{"compound": "cobalt carbodiimide", "space_group": "P63/mmc", "method": "r2SCAN meta-GGA", "unit-cell edge length a [angstrom]": 2.989, "c lattice constant [angstrom]": 9.144, "crystallographic density Dx [g/cc]": 4.646, "average nearest-neighbor distance [angstrom]": 1.430, "minimum distance from Co to its nearest neighbors [angstrom]": 2.022, "longest Co–X distance (X = first-shell neighbor) [angstrom]": 2.022}
{"compound": "Ca2LaBiO6", "space_group": "R-3", "method": "HSE06 hybrid DFT", "unit-cell edge length a [angstrom]": 5.992, "c lattice constant [angstrom]": 14.74, "crystallographic density Dx [g/cc]": 5.696, "average nearest-neighbor distance [angstrom]": 2.175}
{"compound": "ordered Sn0.3Si0.7", "space_group": "I-4m2", "system": "at 0.5 GPa", "method": "r2SCAN meta-GGA", "unit-cell edge length a [angstrom]": 4.051, "c lattice constant [angstrom]": 29.09, "crystallographic density Dx [g/cc]": 3.846, "average nearest-neighbor distance [angstrom]": 2.465, "minimum distance from Sn to its nearest neighbors [angstrom]": 2.556, "longest Sn–X distance (X = first-shell neighbor) [angstrom]": 2.734}
{"compound": "MgScCu2", "space_group": "Fm-3m", "system": "+1% biaxial strain in the (111) plane", "method": "r2SCAN meta-GGA", "unit-cell edge length a [angstrom]": 6.378, "crystallographic density Dx [g/cc]": 5.028, "average nearest-neighbor distance [angstrom]": 2.729, "minimum distance from Cu to its nearest neighbors [angstrom]": 2.725, "longest Cu–X distance (X = first-shell neighbor) [angstrom]": 2.774, "relative change in the (111) interplanar spacing [%]": -0.569}
{"compound": "CuAlTe2", "space_group": "R3m", "method": "r2SCAN meta-GGA", "unit-cell edge length a [angstrom]": 4.284, "c lattice constant [angstrom]": 20.80, "crystallographic density Dx [g/cc]": 5.212, "average nearest-neighbor distance [angstrom]": 2.570, "minimum distance from Cu to its nearest neighbors [angstrom]": 2.538, "longest Cu–X distance (X = first-shell neighbor) [angstrom]": 2.673, "lab value": "CuAlTe2 (chalcopyrite, I-42d): density 5.5 g/cm³"}
{"compound": "calcium pyroantimonate", "space_group": "C2/m", "method": "DFT (PBEsol)", "unit-cell edge length a [angstrom]": 6.706, "unit-cell parameter b [angstrom]": 9.929, "c lattice constant [angstrom]": 5.414, "crystallographic density Dx [g/cc]": 4.087, "average nearest-neighbor distance [angstrom]": 1.958, "lattice parameter β (conventional cell) [degrees]": 100.9}
{"compound": "silicon carbide", "space_group": "Imm2", "method": "r2SCAN meta-GGA", "unit-cell edge length a [angstrom]": 3.068, "unit-cell parameter b [angstrom]": 5.636, "c lattice constant [angstrom]": 5.221, "crystallographic density Dx [g/cc]": 2.950, "average nearest-neighbor distance [angstrom]": 1.753, "minimum distance from Si to its nearest neighbors [angstrom]": 1.879, "lab value": "SiC (4H, P63mc): density 3.2 g/cm³"}
{"compound": "BaSr2CaTe4", "space_group": "P2/m", "method": "r2SCAN meta-GGA", "unit-cell edge length a [angstrom]": 8.236, "unit-cell parameter b [angstrom]": 4.756, "c lattice constant [angstrom]": 8.243, "crystallographic density Dx [g/cc]": 4.707, "average nearest-neighbor distance [angstrom]": 3.334, "lattice parameter β (conventional cell) [degrees]": 109.4}
{"compound": "TaAu5", "space_group": "C2/m", "system": "-1.5% biaxial strain in the (001) plane", "method": "r2SCAN meta-GGA", "unit-cell edge length a [angstrom]": 12.12, "unit-cell parameter b [angstrom]": 2.832, "c lattice constant [angstrom]": 6.350, "crystallographic density Dx [g/cc]": 18.40, "average nearest-neighbor distance [angstrom]": 2.820, "minimum distance from Ta to its nearest neighbors [angstrom]": 2.809}
{"compound": "ordered InP0.2As0.8", "space_group": "I-4m2", "method": "r2SCAN meta-GGA", "unit-cell edge length a [angstrom]": 4.294, "c lattice constant [angstrom]": 30.29, "crystallographic density Dx [g/cc]": 5.380, "average nearest-neighbor distance [angstrom]": 2.622, "minimum distance from In to its nearest neighbors [angstrom]": 2.583, "longest In–X distance (X = first-shell neighbor) [angstrom]": 2.640}
{"compound": "PbBiVO5", "space_group": "P-1", "system": "-1% uniaxial strain along [001]", "method": "r2SCAN meta-GGA", "remark": "doubtful: two programs disagree under PBEsol", "unit-cell edge length a [angstrom]": 5.938, "lab value": "PbBiVO5 (P-1): a = 5.609, b = 7.111, c = 7.298 Å (298 K, X-ray and neutron diffraction, on the paper's own axes)"}
{"compound": "Ba5Bi2OTe", "space_group": "P4/mmm", "method": "HSE06 hybrid DFT", "unit-cell edge length a [angstrom]": 5.241, "c lattice constant [angstrom]": 12.90, "crystallographic density Dx [g/cc]": 5.849, "average nearest-neighbor distance [angstrom]": 3.172}
{"compound": "chalcopyrite-type zinc germanium phosphide", "method": "r2SCAN meta-GGA", "unit-cell edge length a [angstrom]": 5.447, "c lattice constant [angstrom]": 10.73, "crystallographic density Dx [g/cc]": 4.172, "average nearest-neighbor distance [angstrom]": 2.340, "average distance between Ge and its 4 nearest neighbours [angstrom]": 2.334, "lab value": "a = 5.466, c = 10.722 Å (single crystal), density 4.17 g/cm³ (chalcopyrite)"}
{"compound": "Ti2CuAg3", "space_group": "P-6m2", "method": "r2SCAN meta-GGA", "unit-cell edge length a [angstrom]": 4.557, "c lattice constant [angstrom]": 5.327, "crystallographic density Dx [g/cc]": 8.368, "average nearest-neighbor distance [angstrom]": 2.602, "minimum distance from Cu to its nearest neighbors [angstrom]": 2.631, "longest Cu–X distance (X = first-shell neighbor) [angstrom]": 2.922}
{"compound": "RbCdBiI6", "space_group": "P312", "method": "r2SCAN meta-GGA", "unit-cell edge length a [angstrom]": 7.851, "c lattice constant [angstrom]": 8.073, "crystallographic density Dx [g/cc]": 4.501, "average nearest-neighbor distance [angstrom]": 3.095, "minimum distance from Cd to its nearest neighbors [angstrom]": 3.012, "longest Cd–X distance (X = first-shell neighbor) [angstrom]": 3.012}
{"compound": "magnesium boron nitride", "space_group": "P4/mmm", "system": "at 16 GPa", "method": "r2SCAN meta-GGA", "unit-cell edge length a [angstrom]": 2.972, "c lattice constant [angstrom]": 7.589, "crystallographic density Dx [g/cc]": 3.115, "average nearest-neighbor distance [angstrom]": 1.709, "minimum distance from Mg to its nearest neighbors [angstrom]": 1.961, "longest Mg–X distance (X = first-shell neighbor) [angstrom]": 2.162, "lab value": "Mg3BN3 (tetragonal, high-pressure phase): density 2.75 g/cm³"}
{"compound": "AlB3P2Sb2", "space_group": "Cmm2", "method": "r2SCAN meta-GGA", "unit-cell edge length a [angstrom]": 7.168, "unit-cell parameter b [angstrom]": 7.324, "c lattice constant [angstrom]": 5.197, "crystallographic density Dx [g/cc]": 4.442, "average nearest-neighbor distance [angstrom]": 2.150}
{"compound": "lead tetrafluoride", "space_group": "I4/mmm", "system": "+1.5% biaxial strain in the (001) plane", "method": "rev-vdW-DF2", "unit-cell edge length a [angstrom]": 4.399, "crystallographic density Dx [g/cc]": 6.089, "average nearest-neighbor distance [angstrom]": 2.073, "minimum distance from Pb to its nearest neighbors [angstrom]": 1.988, "longest Pb–X distance (X = first-shell neighbor) [angstrom]": 2.199, "relative change in the (001) interplanar spacing [%]": -0.216, "lab value": "unstrained PbF4 (I4/mmm): a = 4.247, c = 8.028 Å, density 6.7 g/cm³"}
{"compound": "OsHI6", "space_group": "C2/m", "system": "at 2 GPa", "method": "r²SCAN+D3(BJ)", "unit-cell edge length a [angstrom]": 6.660, "unit-cell parameter b [angstrom]": 11.36, "c lattice constant [angstrom]": 6.498, "crystallographic density Dx [g/cc]": 6.822, "average nearest-neighbor distance [angstrom]": 2.353, "mean distance between the I site and its first-shell neighbors [angstrom]": 2.385}
{"compound": "Cs2K3NaH4F2", "space_group": "C2", "system": "+1.5% biaxial strain in the (001) plane", "method": "r2SCAN meta-GGA", "unit-cell edge length a [angstrom]": 6.633, "unit-cell parameter b [angstrom]": 13.71, "c lattice constant [angstrom]": 6.451, "crystallographic density Dx [g/cc]": 2.611, "average nearest-neighbor distance [angstrom]": 2.573, "minimum distance from Na to its nearest neighbors [angstrom]": 2.305}
{"compound": "D03 Fe3Ga", "system": "at 4 GPa", "method": "r2SCAN meta-GGA", "unit-cell edge length a [angstrom]": 5.750, "crystallographic density Dx [g/cc]": 8.289, "average nearest-neighbor distance [angstrom]": 2.490, "minimum distance from Ga to its nearest neighbors [angstrom]": 2.490, "longest Ga–X distance (X = first-shell neighbor) [angstrom]": 2.490, "volumetric change [%]": -2.259, "lab value": "Fe3Ga (Fm-3m) at ambient pressure: a = 5.812 Å"}
{"compound": "In2ZrF6", "space_group": "C2/m", "method": "r2SCAN meta-GGA", "unit-cell edge length a [angstrom]": 6.876, "unit-cell parameter b [angstrom]": 7.637, "c lattice constant [angstrom]": 7.090, "crystallographic density Dx [g/cc]": 4.144, "average nearest-neighbor distance [angstrom]": 2.125, "lattice parameter β (conventional cell) [degrees]": 110.6}
{"compound": "MoPt2-type VPt2", "space_group": "Immm", "method": "r2SCAN meta-GGA", "unit-cell edge length a [angstrom]": 2.720, "unit-cell parameter b [angstrom]": 3.795, "c lattice constant [angstrom]": 8.370, "crystallographic density Dx [g/cc]": 16.95, "average nearest-neighbor distance [angstrom]": 2.688, "minimum distance from Pt to its nearest neighbors [angstrom]": 2.686, "lab value": "a = 2.73, b = 3.8, c = 8.323 Å (diffraction, on the paper's own axes)"}
{"compound": "SnGe6Si", "space_group": "I-4", "system": "+2% biaxial strain in the (001) plane", "method": "r2SCAN meta-GGA", "unit-cell edge length a [angstrom]": 5.869, "c lattice constant [angstrom]": 11.33, "crystallographic density Dx [g/cc]": 4.958, "average nearest-neighbor distance [angstrom]": 2.481, "minimum distance from Ge to its nearest neighbors [angstrom]": 2.448, "longest Ge–X distance (X = first-shell neighbor) [angstrom]": 2.632}
{"compound": "Tl3In2Cl2Br3", "space_group": "Cm", "system": "-1.2% biaxial strain in the (001) plane", "method": "HSE06 hybrid DFT", "unit-cell edge length a [angstrom]": 15.38, "unit-cell parameter b [angstrom]": 4.639, "c lattice constant [angstrom]": 11.66, "crystallographic density Dx [g/cc]": 5.300, "average nearest-neighbor distance [angstrom]": 3.273, "minimum distance from In to its nearest neighbors [angstrom]": 3.228}
{"compound": "Cs5H3F2", "space_group": "C2/m", "system": "-1.2% biaxial strain in the (001) plane", "method": "r2SCAN meta-GGA", "unit-cell edge length a [angstrom]": 14.35, "unit-cell parameter b [angstrom]": 4.328, "c lattice constant [angstrom]": 10.86, "crystallographic density Dx [g/cc]": 3.993, "average nearest-neighbor distance [angstrom]": 3.052, "minimum distance from Cs to its nearest neighbors [angstrom]": 3.017}
{"compound": "TiV2Ru", "space_group": "F-43m", "method": "r2SCAN meta-GGA", "unit-cell edge length a [angstrom]": 6.046, "crystallographic density Dx [g/cc]": 7.538, "average nearest-neighbor distance [angstrom]": 2.618, "minimum distance from V to its nearest neighbors [angstrom]": 2.618, "longest V–X distance (X = first-shell neighbor) [angstrom]": 2.618}
{"compound": "ordered InP0.25As0.75", "space_group": "C2/m", "method": "r2SCAN meta-GGA", "unit-cell edge length a [angstrom]": 13.27, "unit-cell parameter b [angstrom]": 3.975, "c lattice constant [angstrom]": 6.899, "crystallographic density Dx [g/cc]": 6.625, "average nearest-neighbor distance [angstrom]": 2.783, "lattice parameter β (conventional cell) [degrees]": 100.1}
{"compound": "RbGaGeBr6", "space_group": "P312", "method": "DFT (PBEsol)", "unit-cell edge length a [angstrom]": 6.918, "c lattice constant [angstrom]": 7.565, "crystallographic density Dx [g/cc]": 3.746, "average nearest-neighbor distance [angstrom]": 2.666, "average distance between Br and its 2 nearest neighbours [angstrom]": 2.662}
{"compound": "gamma-indium monoselenide", "space_group": "R3m", "system": "-3% biaxial strain in the (0001) plane", "method": "r²SCAN+D3(BJ)", "unit-cell edge length a [angstrom]": 3.902, "c lattice constant [angstrom]": 25.85, "crystallographic density Dx [g/cc]": 5.663, "average nearest-neighbor distance [angstrom]": 2.617, "minimum distance from In to its nearest neighbors [angstrom]": 2.617, "longest In–X distance (X = first-shell neighbor) [angstrom]": 2.780, "lab value": "unstrained InSe (rhombohedral, R3m): density 5.53 g/cm³; unstrained InSe (γ, R3m): a = 4.001 Å (single crystal)"}
{"compound": "ordered AlAs0.5Sb0.5", "space_group": "R3m", "system": "+2% uniaxial strain along [0001]", "method": "r2SCAN meta-GGA", "unit-cell edge length a [angstrom]": 4.176, "c lattice constant [angstrom]": 21.01, "crystallographic density Dx [g/cc]": 3.936, "average nearest-neighbor distance [angstrom]": 2.534, "minimum distance from Sb to its nearest neighbors [angstrom]": 2.622, "longest Sb–X distance (X = first-shell neighbor) [angstrom]": 2.700}
{"compound": "RbCdSbBr3Cl3", "space_group": "P1", "system": "-0.8% uniaxial strain along [100]", "method": "r2SCAN meta-GGA", "unit-cell edge length a [angstrom]": 6.972, "unit-cell parameter b [angstrom]": 7.070, "c lattice constant [angstrom]": 7.389, "crystallographic density Dx [g/cc]": 3.480, "average nearest-neighbor distance [angstrom]": 2.759, "minimum distance from Sb to its nearest neighbors [angstrom]": 2.649}